First-principles data

According to PBE0@PBE, a (001)-oriented surface of orthorhombic HfO2 (space group Pbca) (10.1 Å thick) has a calculated minimum vertical band gap of 6.247 eV. Experimentally, bulk HfO2 (monoclinic, P21/c) has a smallest direct gap of 5.61 eV (powder, 300 K, diffuse reflectance).

According to LDA, a (11-20)-oriented surface of rhombohedral In2CS (space group R3m) (5.7 Å thick) has a calculated minimum vertical band gap of 0.399 eV.

At the PBEsol+D3 level, a (100)-oriented surface of tetragonal In3P2As (space group I-4m2) (4.3 Å thick) shows a calculated minimum vertical band gap of 1.676 eV.

According to HSE06@PBE, trigonal ordered GaP0.5As0.5 (space group P3m1) has a calculated minimum vertical band gap of 1.615 eV. When GaP0.5As0.5 (alloy, F-43m) is measured, the smallest direct gap is 2.04 eV (polycrystal, 1e+17 carriers per cm³, 300 K, electroreflectance).

According to HSE06@PBE, a 2D slab of monoclinic BiSbS3 (space group Cm) (thickness of 3 layers) has a calculated minimum vertical band gap of 1.250 eV.

At the LDA level, BN (space group P-6m2) shows a calculated minimum vertical band gap of 4.278 eV. Measurements on BN (hexagonal (layered), P63/mmc) find a smallest direct gap of 6.42 eV (film, 300 K, photocurrent excitation spectroscopy).

At the r2SCAN level, a (010)-oriented surface of monoclinic ordered Hf0.5Ti0.5O2 (space group P2/c) (11.2 Å thick) shows a calculated minimum vertical band gap of 3.782 eV.

At the HSE06@PBE level, a (010)-oriented surface of monoclinic Ga3AlPAs3 (space group Cm) (7.9 Å thick) shows a calculated minimum vertical band gap of 2.237 eV.

According to HSE06@PBE, Ag2Se (space group Cmcm) (remark: doubtful: the step to a band edge, which was taken from another method's bands, may not hold here) has a calculated minimum vertical band gap of 1.162 eV. In the lab, Ag2Se (P212121) shows a band gap of 0.15 eV.

At the HSE06@PBE level, a (010)-oriented surface of monoclinic MgCd3S2Se2 (space group Cm) (4.2 Å thick) shows a calculated minimum vertical band gap of 3.186 eV.

At the BLYP level, a film, in (0001) orientation, of GaAlO3 (thickness ≈ 9 Å, Bi substituted for the outermost Ga) shows a calculated minimum vertical band gap of 3.289 eV.

At the WC level, orthorhombic Na5LiC6 (space group Imm2) shows a calculated minimum vertical band gap of 3.484 eV.

At the HSE06@PBE level, a (001)-oriented surface of pyrite-type SnO2 (space group Pa-3) (10.2 Å thick) shows a calculated minimum vertical band gap of 2.033 eV. As measured, SnO2 (P42/mnm) has a band gap of 3.6 eV (n-type).

According to GLLB-SC, a (11-20)-oriented surface of rhombohedral SnGeSSe (space group R3m) (6.0 Å thick) has a calculated minimum vertical band gap of 1.873 eV.

According to HSE06@PBE, a (100)-oriented surface of orthorhombic Zn3SeTe2 (space group Imm2) (6.3 Å thick) has a calculated minimum vertical band gap of 2.758 eV.

At the HSE06 level, orthorhombic Ge2Si (space group Pmn2_1) shows a calculated minimum vertical band gap of 1.146 eV.